1. La3CuSiS7 (P63): PBE0-1/3 computed largest gap near EF 3.940 eV, computed E_LUMO − E_HOMO 3.940 eV
2. Zn5In2S8 (I-4m2), gold incorporated on the zinc sublattice (site 2 of 2), 1/10 substitution: hybrid DFT (HSE06) computed largest gap near EF 1.944 eV, computed E_LUMO − E_HOMO 0.000 eV [measured: undoped Zn5In2S8 (hexagonal): band gap = 2.84 eV]
3. orthorhombic indium monosulfide (Pnnm), rhenium incorporated on the indium sublattice, 1/16 substitution: revM06 (remark: doubtful: the k-points may have missed a band edge, or a crossing of bands) computed largest gap near EF 2.284 eV, computed E_LUMO − E_HOMO 2.284 eV [measured: undoped InS (orthorhombic, Pnnm): band gap = 2.07 eV (4.2 K)]
4. CaInClBr2 (Cmcm): hybrid DFT (HSE06) computed largest gap near EF 3.884 eV, computed E_LUMO − E_HOMO 3.884 eV
5. K3H2F (I4/mmm), neutral vacant hydrogen site, 30-atom supercell: AM05 computed largest gap near EF 2.340 eV, computed E_LUMO − E_HOMO 0.947 eV
6. hexagonal gallium telluride: r2SCAN+D3(BJ) computed largest gap near EF 0.552 eV, computed E_LUMO − E_HOMO 0.552 eV [measured: GaTe (P63/mmc): smallest direct gap = 1.45 eV (film, optical transmission)]
7. Ce2SeF4 (R-3m), Cl substituting for F (6-fold site), 25% Cl: DFT (PBEsol) computed largest gap near EF 2.099 eV, computed E_LUMO − E_HOMO 0.000 eV
8. Fr3Bi (Fm-3m): SOGGA11 computed largest gap near EF 0.942 eV, computed E_LUMO − E_HOMO 0.942 eV